Simulation summary

[r2SCAN] CV2 in P-3m1: density of states within about 0.2 eV of the Fermi level = 0.417 states/eV per atom, mean Fermi velocity = 2.468 10⁵ m/s
[HISS] YFrSe2 in R-3m: theoretical smallest direct gap = 3.397 eV, hole mass (harmonic mean over directions) = 0.498 m_e, shear modulus (Hill average) = 23.66 GPa, Young's modulus (Hill average) = 59.08 GPa, elastic constant C11 = 71.44 GPa, elastic constant C12 = 20.29 GPa
[LDA] CaLuS2 in P4/mmm: formation energy = -2.20 eV/atom
[HISS] NbNiP2 in P6_3/mmc: density of states within about 0.2 eV of the Fermi level = 0.275 states/eV per atom
[r2SCAN] Au3Sr2Ge in R-3m: lowest optical phonon at the zone centre (negative if imaginary) = 33.76 cm⁻¹
[CAM-B3LYP] MgRbP in P4/nmm: theoretical smallest direct gap = 4.977 eV
[r2SCAN] AgTlSnCl5F in P1: formation energy = -1.28 eV/atom
[r²SCAN+D3(BJ)] Sn2HfTe6 in P-3m1, +1% biaxial strain in the (0001) plane: lowest optical phonon at the zone centre (negative if imaginary) = 14.56 cm⁻¹
[WC] CdBa2H6 in P-3m1: electron effective mass = 0.36 m_e
[DSH] Zn5S2SeTe2 in I-4m2: theoretical smallest direct gap = 2.365 eV
[r2SCAN] Li3Na3TePo2 in Imm2: highest zone-centre vibration of the computed cell = 261.4 cm⁻¹, energy of mixing from Na6TePo2 and Li6TePo2 in the Immm structure = 40.75 meV/atom
[PBEsol] Ga3PAs2 in Imm2: volume = 21.8 Å³/atom
[HSE06] Cs5AuSOSe in P4mm (remark: doubtful): hole mass (harmonic mean over directions) = 2.183 m_e
[N12] K6OTe2 in Fm-3m (remark: doubtful): static dielectric constant = 10.7
[PBEsol] CuCoRuTa in F-43m: formation energy = -0.06 eV/atom
[LDA] sulphur dioxide in Aea2, at 2 GPa: volume = 13.5 Å³/atom [experiment: SO2 (Aea2) at ambient pressure: volume = 18.45 Å³/atom (143 K, diffraction)]
[r2SCAN] Hf3S2Se2Te2 in P3m1, -2.25% biaxial strain in the (0001) plane, other dimensions held: theoretical band gap = 0.00 eV
[HSE06] Bi3AuFe in P2_1/m: theoretical band gap = 0.00 eV
[LDA] Al2CaTe4 in I422, on the lattice of SrAl2Te4: theoretical smallest direct gap = 1.380 eV
[HSE06] NaKAuAs in Ama2: theoretical band gap = 1.32 eV
[r2SCAN] GaIn3AsPSb2 in Cm: density = 5.385 g/cm³, mean distance to the nearest neighbour = 2.565 Å, lattice constant a = 14.45 Å, lattice constant b = 4.364 Å, lattice constant c = 7.585 Å, β of the conventional cell = 99.96 °
[r2SCAN] Cs5H3F2 in C2/m, +2.4% biaxial strain in the (001) plane: static dielectric constant = 9.6
[r2SCAN] TiSiC2 in P-4m2, at 4.5 GPa: change in volume = -2.218 %
[r2SCAN] Zn2Pb2BiAsSb2 in P1: formation energy = -0.01 eV/atom